{"compound": "Y2Hf2O7", "space_group": "Amm2", "method": "hybrid DFT (HSE06)", "computed VBM–CBM gap [eV]": 4.50}
{"compound": "CsLu2O3(OH)", "space_group": "I4mm, #107", "method": "G0W0 with spin-orbit coupling", "computed VBM–CBM gap [eV]": 4.79}
{"compound": "V2O5", "space_group": "R-3m, #166", "method": "DFT (r2SCAN)", "computed VBM–CBM gap [eV]": 2.34, "measured": "V2O5 (Pmmn): band gap = 2.06 eV (powder, diffuse reflectance)"}
{"compound": "KAcF4", "space_group": "Pmn21, #31", "method": "GW (G₀W₀@r²SCAN)", "computed VBM–CBM gap [eV]": 10.49}
{"compound": "CaThF6", "space_group": "P-6m2", "method": "r²SCAN0", "computed VBM–CBM gap [eV]": 9.12}
{"compound": "GeI2", "space_group": "P63mc", "method": "hybrid DFT (HSE06)", "computed VBM–CBM gap [eV]": 2.59, "measured": "GeI2 (P-3m1): band gap = 2.59 eV (optical measurement)"}
{"compound": "Na2LiSb", "space_group": "F-43m, #216", "method": "hybrid DFT (HSE06)", "computed VBM–CBM gap [eV]": 1.26}
{"compound": "BaRh2Si2", "space_group": "I4/mmm, #139", "method": "DFT (r2SCAN)", "computed VBM–CBM gap [eV]": 0.00}
{"compound": "Li3AgTe2", "space_group": "Pn-3m", "method": "hybrid DFT (HSE06)", "computed VBM–CBM gap [eV]": 1.85}
{"compound": "TaI2Br3", "space_group": "C2/m, #12", "method": "hybrid DFT (HSE06)", "computed VBM–CBM gap [eV]": 2.26}
{"compound": "ZnBe2N2", "space_group": "P63mc", "method": "hybrid DFT (HSE06)", "computed VBM–CBM gap [eV]": 3.66}
{"compound": "Ba2NiAsO6", "space_group": "R-3m, #166", "method": "r²SCAN+U", "computed VBM–CBM gap [eV]": 2.05}